formula & space group & system & experiment & method & remark & theoretical band gap E$_{g}$ [eV] \\
\hline
ordered Hf$_{0.5}$Zr$_{0.5}$S$_{2}$ & P2/m & nanosheet, N = 2 layers & - & PBE0+D3(BJ) & - & 2.5 \\
ZrTe & P-6m2 & - & - & hybrid DFT (HSE06) & - & 0.0 \\
ordered In$_{0.5}$Ga$_{0.5}$Se$_{0.5}$Te$_{0.5}$ & Cm & nanosheet, 1L nanosheet & - & HSE06@PBE & - & 1.9 \\
ordered Sr$_{0.5}$Ca$_{0.5}$H$_{2}$ & - & (010)-oriented film, around 14 Å in thickness, indices relative to the ordered structure's axes, outermost H exchanged for F & - & hybrid DFT (HSE06) & - & 3.5 \\
(11-20) InGaAlAs$_{3}$ surface & P3m1 & 4.1 Å thin film & - & HSE06@PBE & - & 2.3 \\
Hf2Sn2SeS7 & P1 & - & - & DFT (PBEsol) & - & 0.3 \\
(10-10) NaHg$_{2}$ surface & P6/mmm & 13.4 Å thin film & bulk NaHg2 (hexagonal, P6/mmm): band gap = 0 eV (a metal, no gap) & r²SCAN+D4+SOC & - & 0.0 \\
tetradymite-type Sb$_{2}$SeTe$_{2}$ & - & nanosheet, N = 3 layers & bulk Sb2SeTe2 (R-3m): band gap = 0.34 eV (296 K, optical transmission) & hybrid DFT (HSE06) & - & 0.5 \\
(100) In$_{3}$P$_{2}$As surface & I-4m2 & 8.5 Å thin film & - & HSE03 & - & 1.5 \\
YAlO$_{3}$ & R-3c & - & - & HSE06@PBE & - & 7.0 \\
ordered In$_{0.5}$Ga$_{0.5}$S$_{0.375}$Se$_{0.625}$ & Pm & - & - & HSE06@PBE & - & 1.3 \\
PdAu$_{2}$Cu$_{3}$Sn$_{6}$ & R3 & - & - & DFT (r2SCAN) & - & 0.0 \\
ThBiSe & P4/nmm & (100) surface, 10.8 Å film & - & DFT (PBEsol) & - & 0.0 \\
BiSb$_{3}$Se$_{3}$Te$_{3}$ & Pm & nanosheet, 1L nanosheet & - & HSE06@PBE & - & 1.0 \\
CdAl2Se4 & C2 & - & CdAl2Se4 (I-4): band gap = 2.95 eV (single crystal, 295 K, transmittance and reflectance) & HSE06@PBE & - & 3.0 \\
Bi4Se3 & C2/m & - & - & PBE+D3(BJ) & - & 0.0 \\
(111) Te surface & Pm-3m & 7.3 Å thin film & bulk Te (P3121): band gap = 0.33 eV & DFT (r2SCAN) & - & 0.0 \\
MoPtS$_{3}$Se & Pm & - & - & optB88-vdW & - & 0.0 \\
Li$_{2}$BiNbO$_{6}$ & R3 & - & - & DFT (r2SCAN) & - & 1.8 \\
ordered Cd$_{0.2}$Zn$_{0.8}$S$_{0.6}$Se$_{0.4}$ & Cm & - & - & DFT-LDA & - & 1.2 \\
ordered Sn$_{0.5}$Ge$_{0.5}$Bi$_{2}$Se$_{4}$ & Cm & - & - & hybrid DFT (HSE06) & - & 0.2 \\
(11-20) SnCdSeTe surface & R3m & 8.7 Å thin film & - & DFT (PBEsol) & - & 0.7 \\
(0001) TaGe$_{2}$ surface & P6$_{2}$22 & 13.6 Å thin film & bulk TaGe2 (C40, P6222): band gap = 0 eV (a metal, no gap) & DFT (r2SCAN) & - & 0.0 \\
ordered K$_{2}$Na$_{2}$OI$_{1.5}$Cl$_{0.5}$ & Amm2 & - & - & DFT (PBEsol) & doubtful: it relaxed to a cell whose proportions differ from the given one's by over 8% & 1.4 \\
(11-20) ordered GeS$_{0.5}$Te$_{0.5}$ surface & R3m & 8.0 Å thin film & - & DFT-LDA & - & 0.7 \\
GeSi7 & Pm & - & - & DFT-LDA & - & 0.2 \\
ordered YGa$_{2}$Sc$_{0.5}$Al$_{0.5}$N$_{4}$ & P3m1 & - & - & RPBE & - & 2.0 \\
SiC & P-6m2 & nanosheet, N = 2 layers & bulk SiC (4H, P63mc): band gap = 3.27 eV & DFT (r2SCAN) & - & 2.4 \\
(110) gamma-CuBr surface & F-43m & 11.8 Å thin film & bulk CuBr (zinc blende, F-43m): band gap = 3.05 eV (298 K) & PW91 & doubtful: the cells may differ in a second way, such as a distortion that only some of them made, so their differences needn't come from the stated change & 1.4 \\
WIrO4 & Cmmm & (010) surface, 6.7 Å film & - & DFT (PBEsol) & - & 0.0 \\
MgCd$_{2}$SeTe$_{2}$ & P3m1 & - & - & HSE06@PBE & - & 1.5 \\
olivine-type LiFeAsO$_{4}$ & - & - & - & hybrid DFT (HSE06) & not the ground state & 2.4 \\